Computed values

* cubic manganese dioxide in #227, compare: structure: LDA against the same structure total energy in the local density approximation minus that of the lower structure in the attempt's report 154 meV atom⁻¹
* K2CuIO6 in Fm-3m: r²SCAN largest atomic magnetic moment 0.84 Bohr magnetons, saturation magnetization 0.19 T, magnitude of the spin polarisation P at the Fermi energy 100 %, energy of the lowest non-ferromagnetic order relative to the ferromagnetic state 102 meV per magnetic atom
* LiLu3Co2C3 in Cccm, no spin: r²SCAN calculated bandgap 0.00 eV
* hexagonal Zr₃Os₅Be in #189: r²SCAN calculated bandgap 0.00 eV
* LiBF4 in R-3: r²SCAN+rVV10 formation enthalpy -3.14 eV atom⁻¹ [expt.: LiBF4 (P3121): formation enthalpy = -1839 kJ/mol (298 K, reaction calorimetry)]
* Rb2LiScSb2 in Pccm: r²SCAN net magnetization 0.00 μ_B/atom
* monoclinic Hf₂As₄O₁₃F₂ in #5: an optimally tuned hybrid (PBE-based, with a spin-orbit correction) calculated lowest direct band gap minus fundamental band gap from the optimally tuned hybrid 0.00 eV
* hexagonal LaAuIn in #194, no spin: GGA-PBE crystal density 9.54 g/cc, cohesive energy (E_coh) 3.90 eV atom⁻¹, N(E_F) 0.72 per eV per atom
* monoclinic Ca₂HfTiO₆ in #14: HSE calculated direct gap E_g^dir 4.64 eV
* hexagonal Sm₅CuPb₃ in #193: the Hubbard-I limit (on PBEsol, with multiplets scaled to measurement) unoccupied 4f state energy measured from the Fermi energy 0.78 eV, rare-earth valence (Hubbard-I) 3
* rhombohedral bismuth chromite in #148: r²SCAN+U volume 15.4 Å3/atom [expt.: BiCrO3 (C2/c): volume = 11.77 Å³/atom (50 K, diffraction)]
* orthorhombic molybdenum trichloride in #59: r²SCAN+rVV10 net magnetization 0.00 μ_B/atom